MgZn2F6 in P-31m was studied in r²SCAN, where its V/N equals 11.1 Å^3/atom. Measurements on unstrained In (I4/mmm) find a volume of 26.02 Å³/atom (diffraction). indium in I4/mmm (+2% uniaxial strain along [001]) was studied in PBEsol, where its V/N equals 25.7 Å^3/atom. Within r²SCAN, Hf3VCo2Ge3 in Amm2 is found to have a V/N of 15.4 Å^3/atom. Within BEEF-vdW, Mg2HfZrRh2Ga2 in P-4m2 (P-4m2 order with 33% unlike pairs) is found to have a V/N of 18.2 Å^3/atom.